First-principles data

According to mBEEF, Ru substituting for Fe (site 2 of 2) in Fe2TlSnO6 [R3] (1 in 8) (remark: doubtful) has a density of states N(E) averaged over approximately E_F ± 0.4 eV of 0.371 states/eV per atom, a spin polarization around the Fermi energy of -6.91 %, a total magnetic moment per cell of 4.467 μ_B and a maximum site-projected spin moment of 3.971 μ_B. According to HSE06, the (010) surface of Lu2Si2O7 [P21/c] (15.9 Å film) has a VBM depth below vacuum of 7.79 eV. According to r2SCAN+SOC, a neutral Ta vacancy (site 3 of 4) in Zr3Ta4C7 [P1] (42-atom cell) has a density of states N(E) averaged over approximately E_F ± 0.4 eV of 0.237 states/eV per atom. At the LDA level, a substitutional palladium impurity at the cobalt site in CoLaSrH6 [F-43m] (1 in 8) shows a density of states N(E) averaged over approximately E_F ± 0.4 eV of 0.365 states/eV per atom, a spin polarization around the Fermi energy of 0.73 %, a total magnetic moment per cell of 1.097 μ_B and a maximum site-projected spin moment of 0.413 μ_B. According to HISS, AlInRh4Sc2 [P4/mmm] has a calculated VBM–CBM gap of 0.00 eV. According to HSE06, a neutral vacant fluorine site in barium hexafluoroplumbate (BaPbF6) [R-3m] (24-atom cell) has a calculated widest band gap in the vicinity of the Fermi level of 2.653 eV, a calculated occupied-unoccupied gap of 1.549 eV, a total magnetic moment per cell of 1 μ_B and a maximum site-projected spin moment of 0.189 μ_B. At the HSE06 level, a substitutional gallium impurity at the niobium site in niobium pentoxide (Nb2O5) [P-1] (1 in 8) (remark: doubtful) shows a calculated widest band gap in the vicinity of the Fermi level of 2.160 eV. In the lab, undoped Nb2O5 (orthorhombic, Pbam) shows a band gap of 3.5 eV. At the r2SCAN+D3(BJ)+SOC level, a neutral vacant carbon site in Nb5TiC3 [R3] (36-atom cell) shows a density of states N(E) averaged over approximately E_F ± 0.4 eV of 0.547 states/eV per atom. According to r²SCAN, Rh2MoTi3(110) surface [P4/mmm] (8.8 Å film) has a mean distance to the closest neighbouring atom of 2.596 Å, a vertical distance between the film's topmost and bottommost nuclei of 6.671 Å and a closest atom–atom distance of 2.491 Å. According to r²SCAN, periclase (magnesium oxide) has an a of 4.195 Å, a D_calc of 3.627 g/cm³, a mean distance to the closest neighbouring atom of 2.097 Å and a mean nearest-neighbour (NN) distance of magnesium for a coordination number of 6 of 2.097 Å. In the lab, it shows a = 4.21 Å (powder, X-ray diffraction) and a density of 3.58 g/cm³ (Irtran 5). At the PBEsol level, Na7LiO8 [C2/m] shows a formation energy per atom of -1.11 eV atom⁻¹. According to HSE06, a neutral Bi vacancy in BaPd4Bi2 [P42/mnm] (28-atom cell) has a density of states N(E) averaged over approximately E_F ± 0.4 eV of 0.428 states/eV per atom. According to HSE06, Al3InPAs3(11-20) surface [R3m] (4.1 Å film) has a mean distance to the closest neighbouring atom of 2.386 Å, a vertical distance between the film's topmost and bottommost nuclei of 2.570 Å and a closest atom–atom distance of 2.326 Å. According to mBJ, SiBiTe3 [P-31m] has a directional harmonic mean hole mass ⟨1/m_h*⟩⁻¹ of 0.798 m0. At the r²SCAN level, the (0001) surface of TiZn6 [R-3m] (6.9 Å film) shows a WF of 4.01 eV. According to r2SCAN+rVV10, Mn substituting for Cr (site 2 of 2) in SrYCr2O8 [I-4m2] (1 in 6) has a density of states N(E) averaged over approximately E_F ± 0.4 eV of 0.314 states/eV per atom, a spin polarization around the Fermi energy of 88.61 %, a total magnetic moment per cell of 4 μ_B and a maximum site-projected spin moment of 1.538 μ_B. At the AM05 level, InAu6Cr [P4/mmm] (remark: not the ground state) shows a density of states N(E) averaged over approximately E_F ± 0.4 eV of 0.433 states/eV per atom, a spin polarization around the Fermi energy of 7.25 % and a maximum site-projected spin moment of 3.701 μ_B. At the HSE06 level, TiHfY4Ca2P8 [C2/m] (remark: doubtful: it includes the strain energy of another functional's geometry) shows a formation energy per atom of -1.48 eV atom⁻¹. At the LDA level, YScCu [P4/nmm] shows a density of states N(E) averaged over approximately E_F ± 0.2 eV of 1.257 states/eV per atom. At the PBEsol level, Ni4Pt2Co [C2/m] shows a formation energy per atom of -0.02 eV atom⁻¹. According to r²SCAN, a neutral vacant sulfur site (site 1 of 3) in Zn6S3SeTe2 [Cm] (24-atom cell) has a calculated widest band gap in the vicinity of the Fermi level of 1.473 eV and a calculated occupied-unoccupied gap of 1.473 eV. At the DD-PBE0 level, a substitutional antimony impurity at the platinum site in PtTl2Cl4Br2 [I4/mmm] (1 in 4) (remark: doubtful) shows a calculated widest band gap in the vicinity of the Fermi level of 1.299 eV and a calculated occupied-unoccupied gap of 1.299 eV. At the PBEsol level, AlInZr6 [P4/mmm] shows a density of states N(E) averaged over approximately E_F ± 0.4 eV of 0.894 states/eV per atom. At the PBEsol level, V3Ti2C4 [C2/m] shows an elastic-constant Debye temperature T_D of 832.4 K.